DFT results

Compound  Space group  System  Method  Remark  Result  observed
4H-SrMnO3  P63/mmc  (10-10) surface, ending in half a plane of Sr2O2 over 2 O, from the bulk band edges  r2SCAN+U  -  ionization potential 4.89 eV  -
ZnTiₓGe₁₋ₓO₃ (x = 0.375)  R-3, rhombohedral  random solid solution  r2SCAN meta-GGA  -  volume 10.0 Å³ per atom  -
Cu2HgSiTe2S2  C2  Te vacancy, in the growth that favours it most  r2SCAN with HSE06 band edges  -  formation energy with Fermi level at valence band top (charge +2) 1.39 eV; formation energy with Fermi level at valence band top (charge 0) 1.04 eV; formation energy with Fermi level at valence band top (charge -1) 1.87 eV; formation energy with Fermi level at valence band top (charge -2) 3.04 eV  -
Ba₄GeSiS₈ (110) surface  Pmc2₁, orthorhombic  terminated by 2 Ba over S, from the bulk band edges  r2SCAN+rVV10  -  electron affinity 2.01 eV  -
celestine (SrSO4)  Pnma  C on O's site, site 4c at 0.41 0.25 0.91  r2SCAN with HSE06 band edges  -  transition level above valence band (+2/+1) 2.64 eV; transition level below conduction band (+2/+1) 5.45 eV; transition level above valence band (+1/0) 2.82 eV; transition level below conduction band (+1/0) 5.27 eV; transition level above valence band (-1/-2) 5.03 eV; transition level below conduction band (-1/-2) 3.06 eV  -
rutile MgF2  P42/mnm  S on F's site  HSE06 hybrid DFT  further charges may be stable  transition level above valence band (+3/+1) 2.71 eV; transition level below conduction band (+3/+1) 6.77 eV; transition level above valence band (+1/0) 3.07 eV; transition level below conduction band (+1/0) 6.40 eV; transition level above valence band (0/-1) 5.66 eV; transition level below conduction band (0/-1) 3.81 eV  -
Y₃C (011) surface  Immm, orthorhombic  terminated by half a plane of Y over Y and C  r2SCAN+rVV10  -  tensile surface stress averaged over directions 1.0 N/m  -
half-Heusler TbNiSb (100) surface  F-43m, cubic  terminated by Ni over TbSb, from the bulk band edges  HSE06 hybrid DFT  4f levels left out  electron affinity 3.41 eV  -
LiMo₃O₄(PO₄)₃ (001) surface  P-1, triclinic  terminated by O over O, from the bulk band edges  HSE06 hybrid DFT  -  ionization potential 8.66 eV  -
W₁₀O₂₉  P2/m, monoclinic  -  r2SCAN meta-GGA  -  volume 13.8 Å³ per atom  volume = 13.67 Å³/atom (diffraction)
La₄SiO₈  Pnma, orthorhombic  vacant O site (Va_O), site 8d at 0.0 0.51 0.26  r2SCAN with HSE06 band edges  -  emission width at 300 K (hole capture at charge +1) 0.61 eV  -
LiSr4Si4N8F  P4nc  (100) surface, ending in SrSi over N  r2SCAN meta-GGA  -  empty surface states below conduction bottom 1.73 eV; tensile surface stress averaged over directions 0.2 N/m  -
β-Ga₂O₃  -  Alᵢ diffusion, q = +3  CCSD(T) embedded in RPA+  this method missed its lab check  migration barrier (along [0 0 1]) 0.75 eV  -
zinc-blende GaAs  F-43m  In on Ga's site next to Si on As's site  r2SCAN meta-GGA  -  binding energy (positive if they attract) (In_Ga(0) + Si_As(-1) → In_Ga–Si_As(-1)) -0.09 eV  -
Pb₂O₃  P2₁/c, monoclinic  substitutional C on the O site (C_O), site 4e at 0.06 0.07 0.36  HSE06 hybrid DFT  -  transition level above valence band (+4/+3) 0.43 eV; transition level below conduction band (+4/+3) 1.56 eV; transition level above valence band (+3/+2) 0.49 eV; transition level below conduction band (+3/+2) 1.50 eV  -
BiSiTe₃ (10-17) surface  R-3, rhombohedral  terminated by Te over Te (out of SiTe), Si (out of SiTe), BiTe and Te, from the bulk band edges  r2SCAN+rVV10  -  ionization potential 5.04 eV  -